{"formula": "Cd3In2GeO8", "sg": "Cm", "xc": "SevenNet-0 (machine-learned potential)", "volume [Å³/atom]": 14.2}
{"formula": "wurtzite ZnTe", "experiment": "volume = 27.59 Å³/atom (diffraction)", "xc": "MACE-MPA-0 (machine-learned potential)", "volume [Å³/atom]": 29.9}
{"formula": "RuIr", "sg": "P-6m2", "case": "-1% biaxial strain in the (10-10) plane", "xc": "PET-OMat-S (machine-learned potential)", "volume [Å³/atom]": 14.0}
{"formula": "Fe3NiB2", "sg": "Fmm2", "xc": "GGA-PBEsol", "volume [Å³/atom]": 8.7}
{"formula": "CaSn3Se2S2", "sg": "P4/mmm", "xc": "PET-MAD-S 1.6 (machine-learned potential)", "volume [Å³/atom]": 25.9}
{"formula": "ordered MoS0.5Se1.5", "sg": "P-3m1", "case": "+1.5% biaxial strain in the (0001) plane", "xc": "GFN1-xTB (tight binding)", "remark": "doubtful: it relaxed to a cell whose proportions differ from the given one's by over 8%", "volume [Å³/atom]": 20.2}
{"formula": "CaYPS", "sg": "P4/mmm", "xc": "r²SCAN", "volume [Å³/atom]": 23.0}
{"formula": "KZn4AsO3", "sg": "P-6m2", "xc": "MACE-MPA-0 (machine-learned potential)", "volume [Å³/atom]": 17.3}
{"formula": "Al2NP", "sg": "P3m1", "case": "+2% biaxial strain in the (0001) plane", "xc": "PBEsol+D3(BJ)", "volume [Å³/atom]": 15.2}
{"formula": "HfSn3S7Se", "sg": "P3m1", "case": "at 4.5 GPa", "xc": "PBE+D3(BJ)", "volume [Å³/atom]": 20.5}
{"formula": "TiW3Co8", "sg": "P-4m2", "xc": "PET-OMat-S (machine-learned potential)", "volume [Å³/atom]": 12.0}
{"formula": "GaAlNAs", "sg": "P3m1", "case": "+2% biaxial strain in the (0001) plane", "xc": "GGA-PBEsol", "volume [Å³/atom]": 16.9}
{"formula": "CuPt-ordered In0.5Ga0.5Sb", "sg": "R3m", "xc": "GGA-PBE", "volume [Å³/atom]": 33.1}
{"formula": "Zr3Ta3Ga4", "sg": "Amm2", "case": "+0.8% biaxial strain in the (001) plane", "xc": "GGA-PBE", "volume [Å³/atom]": 18.4}
{"formula": "HgSiSb2", "sg": "R3m", "xc": "MACE-MPA-0 (machine-learned potential)", "volume [Å³/atom]": 32.3}
{"formula": "ordered Ge2.5Sn0.5N4", "sg": "Pm", "case": "+1% biaxial strain in the (100) plane", "xc": "PET-OMat-S (machine-learned potential)", "volume [Å³/atom]": 13.6}
{"formula": "Mn2Ni2N", "sg": "Cmmm", "case": "at 3 GPa", "xc": "GGA-PBE", "volume [Å³/atom]": 10.5}
{"formula": "Ge", "experiment": "volume = 22.63 Å³/atom (diffraction)", "xc": "r²SCAN", "volume [Å³/atom]": 22.8}
{"formula": "Si2GeO6", "sg": "C222", "case": "at 20 GPa", "xc": "rigid-ion Morse (force field)", "volume [Å³/atom]": 9.9}
{"formula": "CuGaS2", "sg": "P3m1", "experiment": "CuGaS2 (I-42d): volume = 18.75 Å³/atom (diffraction)", "xc": "GGA-PBE", "volume [Å³/atom]": 19.7}
{"formula": "Co2PtNiSi4", "sg": "Pm", "case": "+2.4% uniaxial strain along [010]", "xc": "r²SCAN", "volume [Å³/atom]": 12.6}
{"formula": "MgAl2O4", "sg": "Imma", "case": "+2.4% biaxial strain in the (010) plane", "experiment": "unstrained MgAl2O4 (Fd-3m): volume = 9.45 Å³/atom (diffraction)", "xc": "rigid-ion Morse (force field)", "volume [Å³/atom]": 9.4}
{"formula": "ordered Ag2Sb0.5As0.5", "sg": "P4mm", "xc": "GGA-PBE", "volume [Å³/atom]": 20.4}
{"formula": "InMnBr3", "sg": "R3m", "xc": "GGA-PBEsol", "remark": "not the ground state", "volume [Å³/atom]": 29.1}
{"formula": "NbGa2", "sg": "P6222", "xc": "r²SCAN", "volume [Å³/atom]": 16.7}
{"formula": "hexagonal La2O3", "sg": "P-3m1", "experiment": "La2O3 (Ia-3): volume = 18.62 Å³/atom (diffraction)", "xc": "DFT-LDA", "volume [Å³/atom]": 15.8}
{"formula": "ZrCrS2", "sg": "Pmm2", "xc": "GGA-PBE", "remark": "not the ground state", "volume [Å³/atom]": 16.1}
{"formula": "ScCu2InO4", "sg": "P-3m1", "xc": "DFT-LDA", "volume [Å³/atom]": 12.7}
{"formula": "HfPbO4", "sg": "P-4m2", "case": "at 5 GPa", "xc": "GGA-PBE", "volume [Å³/atom]": 12.0}
{"formula": "TaCrAlC", "sg": "P-3m1", "case": "at 5 GPa", "xc": "GGA-PBEsol", "volume [Å³/atom]": 12.3}
{"formula": "In3P2As", "sg": "C222", "case": "+1% uniaxial strain along [010]", "xc": "GGA-PBE", "volume [Å³/atom]": 27.5}
{"formula": "HfO2", "sg": "Pca21", "experiment": "HfO2 (P21/c): volume = 11.53 Å³/atom (diffraction)", "xc": "PET-OMat-S+D3(BJ) (machine-learned potential)", "volume [Å³/atom]": 11.1}